formula & symmetry & system & expt. & method & remark & result \\
\hline
SnGeSi$_4$O$_{12}$ & C2 & under biaxial strain of +2% in the (001) plane & - & revPBE+D3 & - & calculated direct band gap 3.744 eV \\
indium monosulfide (InS) & Pnnm & initial symmetry Pnnm & band gap = 2.11 eV (orthorhombic, single crystal, 10 K, optical absorption) & SCAN & - & calculated energy gap 1.88 eV \\
ReWS2Se2 & P-6m2 & +2% uniaxial strain along [1-100] & - & r2SCAN+rVV10 & doubtful: it includes the strain energy of another functional's geometry & elastic strain energy -1.018 meV/atom \\
indium gallium aluminum arsenide (In$_4$GaAlAs$_6$) & P3m1 & - & - & PBEsol & - & E$_f$ -0.22 eV/atom \\